Task: estimate the DFT-PBEsol result for TaNbCN [Cm, monoclinic].
Answer: formation enthalpy -0.95 eV per atom

In experiments on Cu2O (Pn-3m), the volume is 12.97 Å³/atom (diffraction).
Q: What does DFT-PBEsol give for Cu2O [Pn-3m, cubic]?
A: The volume is 12.6 Å³/atom.

Task: estimate the HSE03 result for a sheet of WSn3S7Se (remark: doubtful: this k-mesh is coarse for a metal).
Answer: workfunction 5.73 eV

Task: estimate the DFT (LDA) result for ordered In0.5Ga0.5Sb [Cm, monoclinic].
Answer: volume 30.7 Å³/atom

Task: estimate the PET-MAD-S 1.6 (machine-learned potential) result for IrRh2 [P-3m1, trigonal] (-2.4% equibiaxial strain in (0001)).
Answer: energy relative to the unstrained structure 32.12 meV per atom and ⟨σ_∥⟩ (tension positive) -16.41 GPa

Q: What does WC give for Ni3B [R-3c, rhombohedral] (lattice fixed to that of Ni3C) (remark: doubtful)?
A: The electronic DOS in a window of about ±0.2 eV centered on the Fermi energy is 0.469 states/eV per atom.

Q: What does SevenNet-0 (machine-learned potential) give for PdNi3 [Pmmm]?
A: The formation enthalpy is 0.07 eV per atom.

Task: estimate the DFT-PBE result for tetragonal ZrOS [P4/nmm] (+1% biaxial strain in the (001) plane) (remark: doubtful).
Answer: average ε_∞ 10.27 and polarization-averaged long-wavelength refractive index 3.205